{"compound": "wolframite InTaO4", "space_group": "P2/c", "system": "+1.5% shear strain between [100] and [010]", "method": "HSE06@PBE", "calculated smallest valence-to-conduction band gap at the same k-point [eV]": 5.628}
{"compound": "tetragonal LiSr2AgO4", "space_group": "#123", "method": "evGW@r²SCAN", "calculated smallest valence-to-conduction band gap at the same k-point [eV]": 3.312}
{"compound": "Ag2MgSiO4", "space_group": "I-4", "system": "at 2 GPa", "method": "DD-RSH-CAM", "calculated smallest valence-to-conduction band gap at the same k-point [eV]": 4.289}
{"compound": "hexagonal SnO2", "space_group": "#194", "method": "PBEsol", "calculated smallest valence-to-conduction band gap at the same k-point [eV]": 1.678, "experiment": "SnO2 (P42/mnm): band gap 3.5 eV (n-type electrode)"}
{"compound": "layered LiCoO2", "method": "r2SCAN", "calculated smallest valence-to-conduction band gap at the same k-point [eV]": 1.912}
{"compound": "tetragonal BaAg2GeSe4", "space_group": "#121", "method": "HSE06", "calculated smallest valence-to-conduction band gap at the same k-point [eV]": 1.501, "experiment": "BaAg2GeSe4 (I222): band gap 1.57 eV (298 K, diffuse reflectance)"}
{"compound": "CdSn3O4", "space_group": "I4mm", "method": "DD-RSH-CAM", "calculated smallest valence-to-conduction band gap at the same k-point [eV]": 1.932}
{"compound": "rhombohedral perovskite LaAlO3", "method": "PBEsol", "calculated smallest valence-to-conduction band gap at the same k-point [eV]": 3.992, "experiment": "band gap 5.6 eV (perovskite)"}
{"compound": "monoclinic Cd6S2Se3Te", "space_group": "#8", "system": "+1.6% biaxial strain in the (001) plane", "method": "r2SCAN", "calculated smallest valence-to-conduction band gap at the same k-point [eV]": 0.854}
{"compound": "Ba2SrCl6", "space_group": "P-62m", "method": "PBEsol", "calculated smallest valence-to-conduction band gap at the same k-point [eV]": 4.245}
{"compound": "orthorhombic Rb2PdBrCl2I", "space_group": "#38", "method": "r2SCAN", "calculated smallest valence-to-conduction band gap at the same k-point [eV]": 1.254}
{"compound": "rhombohedral CdGa4Sb4Se", "space_group": "#160", "system": "-1.6% biaxial strain in the (0001) plane", "method": "HSE06", "calculated smallest valence-to-conduction band gap at the same k-point [eV]": 0.824, "energy difference ΔE with respect to the unstrained lattice [meV atom⁻¹]": 6.128, "mean in-plane normal stress in the tension-positive convention [GPa]": -2.023}